First-principles data

[DFT (LDA)] monoclinic SrCuOS (Pm), arsenic incorporated on the sulfur sublattice (As_{S}) (next to 1 Cu), 1 of 8 replaced: unit-cell edge length a = 6.485 Å, b = 3.282 Å, lattice parameter c = 6.441 Å, average distance from the impurity site to its closest neighbour = 2.278 Å, change in average atomic volume = 0.071 %
[DFT-PBEsol] beta1-NiZn (P4/mmm): unit-cell edge length a = 2.671 Å, lattice parameter c = 3.224 Å; vs expt.: a = 2.751, c = 3.211 Å (tetragonal)
[DFT-PBE] Nb4C2PS (P-6m2), B substituting for C, under +2.4% of biaxial strain in the (0001) plane, 1 in 8: unit-cell edge length a = 3.382 Å, lattice parameter c = 11.42 Å, mean dopant-site bond length (CN = 6) = 2.289 Å, change in average atomic volume = 0.245 %
[DFT-PBEsol] cubic ordered Hf0.25Zr0.75C (Pm-3m), tungsten incorporated on the hafnium sublattice (W_{Hf}), 1 of 4 replaced: unit-cell edge length a = 4.633 Å, mean dopant-site bond length (CN = 6) = 2.247 Å, change in average atomic volume = -1.407 %
[DFT-PBE] orthorhombic ordered Ta0.5Nb0.5P (Imm2): unit-cell edge length a = 3.334 Å, b = 3.348 Å, lattice parameter c = 11.43 Å, mass density = 8.743 g cm⁻³, mean nearest-neighbour distance = 2.537 Å, minimum atomic pair distance r_min = 2.536 Å
[r²SCAN+D3(BJ)] TiMo2TaS8 (Pmm2): unit-cell edge length a = 3.239 Å, b = 12.15 Å, lattice parameter c = 5.658 Å
[DFT-PBEsol] NaNbO3 (R3c): unit-cell edge length a = 5.496 Å, lattice parameter c = 13.71 Å, mass density = 4.551 g cm⁻³, mean nearest-neighbour distance = 1.999 Å, minimum atomic pair distance r_min = 1.894 Å; vs expt.: a = 5.486, c = 13.73 Å (84 K, diffraction); NaNbO3 (Pbcm): density 4.57 g/cm³ (theoretical (X-ray) density)
[PBE+D3(BJ)] trigonal HfTe2 (P-3m1): unit-cell edge length a = 3.879 Å, lattice parameter c = 6.537 Å, mass density = 8.453 g cm⁻³, mean nearest-neighbour distance = 2.869 Å, average interlayer distance d = 6.537 Å; vs expt.: a = 3.951, c = 6.659 Å (CdI2 type)